First-principles data

At the rVV10 level, C20Br14N4 (P-1) (at 3 GPa) shows an average volume per atom of 17 Å³/atom.
According to DFT-PBEsol, hexagonal Al$_{2}$CuAgO$_{4}$ (P-6m2, no. 187) (remark: without LO-TO splitting) has a highest phonon wavenumber at q = 0 (without LO–TO splitting) of 809 cm⁻¹.
At the DFT (r2SCAN) level, rhombohedral PbIn$_{2}$SnO$_{6}$ (R-3, no. 148) (at 6 GPa) shows an average volume per atom of 15 Å³/atom.
At the DFT (r2SCAN) level, orthorhombic MgRuIn (Amm2, no. 38) shows a maximum first-shell bond length around indium of 3.519 Å.
According to PET-MAD-S 1.6 (machine-learned potential), rhombohedral zinc germanium nitride (ZnGeN$_{2}$) (R3m, no. 160) has an average volume per atom of 12 Å³/atom. In the lab, ZnGeN2 (Pna21) shows a volume of 11.40 Å³/atom (diffraction).
At the DFT-PBEsol level, hexagonal Zr$_{3}$ReAl$_{3}$Si$_{2}$ (P-62m, no. 189) (+2% uniaxial strain along [0001]) shows an average volume per atom of 17 Å³/atom.
At the DFT-PBEsol level, Zn2SnAs3 (Cm) (remark: doubtful: it relaxed to a cell whose proportions differ from the given one's by over 8%) shows a density of states within about 0.2 eV of the Fermi energy of 0.396 states/eV per atom.
According to MS-PBEl, monoclinic Cs$_{2}$H$_{2}$Te (C2/c, no. 15) (+2% biaxial strain in the (010) plane) has a calculated bandgap energy of 3.1 eV.
At the WC level, cubic GeC$_{2}$N$_{4}$ (Pn-3m, no. 224) shows a formation energy of 0.3 eV per atom.
According to MACE-MPA-0+D3(BJ) (machine-learned potential), rhombohedral ordered Mg$_{0.5}$Hg$_{0.5}$S$_{0.75}$Te$_{0.25}$ (R3m, no. 160) has a K$_{0}$ of 47 GPa.
According to MACE-MPA-0 (machine-learned potential), IrCo5Ni (Cmcm) has an average volume per atom of 12 Å³/atom.
At the DFT-PBEsol level, rhombohedral mercury sulfide (HgS) (R3m, no. 160) shows an elastic stiffness coefficient c$_{44}$ of 13.35 GPa, a ν$_{VRH}$ of 0.380, a longitudinal wave velocity of the polycrystalline aggregate of 3.261 km s⁻¹, a polycrystalline transverse sound velocity of 1.437 km s⁻¹ and a Debye temperature Θ$_{D}$ from the average sound velocity of 164.3 K. Experimentally, HgS (cinnabar, P3121) has a longitudinal speed of sound of 2.4 km/s and a transverse speed of sound of 1.27 km/s. Experimentally, HgS (phase not stated) has a Debye temperature of 152 K (calorimetric, extrapolated to 0 K).
At the DFT (r2SCAN) level, CaLaLiIn (P42/mmc) shows a density of states within about 0.4 eV of the Fermi energy of 0.683 states/eV per atom and a ΔE vs. F-43m order of 30.36 meV atom⁻¹.
According to DFT-PBEsol, TiTaFePt (F-43m) has a lowest Γ-point phonon frequency excluding acoustic modes (imaginary reported as negative) of 108.5 cm⁻¹.
At the DFT-PBEsol level, rhombohedral potassium tribromide (KBr$_{3}$) (R-3m, no. 166) shows an average volume per atom of 46 Å³/atom.
According to BEEF-vdW, orthorhombic indium(III) telluride (In$_{2}$Te$_{3}$) (Imm2, no. 44) has an average volume per atom of 39 Å³/atom. In experiments on In2Te3 (F-43m), the volume is 35.18 Å³/atom (diffraction).
At the DFT (LDA) level, trigonal LiCrTe$_{2}$ (P-3m1, no. 164) shows a magnetic moment per atom of 0.8 μB/atom.
According to DFT-PBEsol, tetragonal AuAlSiSe$_{4}$ (I-4, no. 82) has an average volume per atom of 23 Å³/atom.
At the DFT-PBEsol level, monoclinic CrPtPdNi (P2/m, no. 10) shows an a-axis length of 4.521 Å, a unit-cell parameter b of 2.690 Å, a unit cell dimension c of 4.646 Å, a mass per unit volume of 12.87 g/cc, a mean nearest-neighbour (NN) spacing of 2.630 Å and a β (conventional cell) of 109.7 degrees.
At the MACE-MPA-0 (machine-learned potential) level, trigonal PtCu$_{5}$Co$_{4}$ (P3m1, no. 156) shows an elastic stiffness coefficient c$_{44}$ of 47.26 GPa, a ν$_{VRH}$ of 0.327, a longitudinal wave velocity of the polycrystalline aggregate of 4.909 km s⁻¹, a polycrystalline transverse sound velocity of 2.489 km s⁻¹ and a Debye temperature Θ$_{D}$ from the average sound velocity of 361.5 K.
At the r2SCAN+D3(BJ) level, orthorhombic C$_{3}$H$_{20}$N$_{4}$O$_{10}$ (Fmm2, no. 42) (at 3 GPa) shows an average volume per atom of 7 Å³/atom. In experiments on C3H20N4O10 (Fmm2) at ambient pressure, the volume is 8.10 Å³/atom (diffraction).
According to hybrid DFT (HSE06), tetragonal ScPt$_{5}$Sb (P4/mmm, no. 123) (+3.6% uniaxial strain along [100]) has a density of states within about 0.2 eV of the Fermi energy of 0.102 states/eV per atom, a total energy per atom referenced to zero strain of 11.50 meV atom⁻¹ and a uniaxial stress σ (positive in tension) of 6.170 GPa.
According to DFT-PBEsol, Li2MgCoN2 (R3m) (remark: not the ground state) has a density of states within about 0.2 eV of the Fermi energy of 0.408 states/eV per atom, a VRH shear modulus G of 80.05 GPa, a VRH Young's modulus of 194.3 GPa, an elastic stiffness coefficient c$_{11}$ of 215.8 GPa, an elastic stiffness coefficient c$_{12}$ of 53.00 GPa and an elastic stiffness coefficient c$_{13}$ of 73.58 GPa.
At the DFT (LDA) level, C54 TiGe2 (Fddd) shows a density of states within about 0.2 eV of the Fermi energy of 0.368 states/eV per atom.
At the DFT (r2SCAN) level, Hf2Nb2WC5 (R-3m) shows a mass per unit volume of 11.38 g/cc and a mean nearest-neighbour (NN) spacing of 2.243 Å.
At the DFT-PBEsol level, monoclinic La$_{2}$NiZnO$_{6}$ (C2/m, no. 12) shows a calculated bandgap energy of 0.9 eV.
At the DFT-PBEsol level, InHOSe (P21/m) shows a VRH shear modulus G of 13.76 GPa, a VRH Young's modulus of 37.39 GPa, a ν$_{VRH}$ of 0.358, a longitudinal wave velocity of the polycrystalline aggregate of 3.454 km s⁻¹ and a polycrystalline transverse sound velocity of 1.624 km s⁻¹.
At the DFT-PBEsol level, tetragonal Co$_{4}$Pt$_{5}$Cu (P4/mmm, no. 123) (+3% biaxial strain in the (001) plane, other dimensions held) shows a density of states within about 0.2 eV of the Fermi energy of 1.131 states/eV per atom, a degree of spin polarisation around E$_{F}$ of -65.53 %, a largest atomic spin magnetic moment of 1.974 μ_B, a m$_{L}$ (most magnetic element) of 0.091 μ_B, a total energy per atom referenced to zero strain of 37.16 meV atom⁻¹ and a ⟨σ$_{∥}$⟩ (tension positive) of 14.10 GPa.
At the DFT-PBEsol level, monoclinic Ag$_{2}$MnF$_{6}$ (C2/m, no. 12) shows an average volume per atom of 13 Å³/atom.
At the DFT (r2SCAN) level, trigonal V$_{2}$MoO$_{6}$ (P-31m, no. 162) (+1.2% biaxial strain in the (0001) plane) shows a magnetic moment per atom of 0.4 μB/atom.
At the DFT (LDA) level, TiNiO3 (R3c) (remark: not the ground state; doubtful: the run may have ended in a false, metastable or unconverged electronic or spin state) shows a largest atomic spin magnetic moment of 0.000 μ_B. In experiments on TiNiO3 (trigonal, R-3), the ordered moment is 2.2 μB (for Ni, 4.2 K).
At the DFT-PBEsol level, tetragonal Sr$_{2}$RhCdN (P4/mmm, no. 123) shows an average volume per atom of 22 Å³/atom.